First-principles data

compound	symmetry	method	formation energy per atom [eV atom⁻¹]	observed
gallium aluminum oxide (Ga2Al4O9)	P-3c1	r²SCAN	-2.89	-
TlTeS	P21	r2SCAN+rVV10	-0.15	-
Ti2Si2O7	C2/m	r2SCAN+U+rVV10	-3.14	-
thulium platinum nitride (Tm2PtN2)	I4/mmm	HSE06	-1.61	-
Lu-Mg-Ag compound LuMgAg	P-62m	r²SCAN	-0.24	-
cesium selenide (Cs2Se)	Pnma	HSE06+D3	-1.29	-
strontium manganese oxide (Sr2MnO4)	I4/mmm	r2SCAN+U	-2.74	-
Mg-Pt compound Mg6Pt	Cmcm	r²SCAN	-0.35	Mg6Pt (F-43m): formation enthalpy -206.5 kJ/mol (powder, 298 K, solution calorimetry)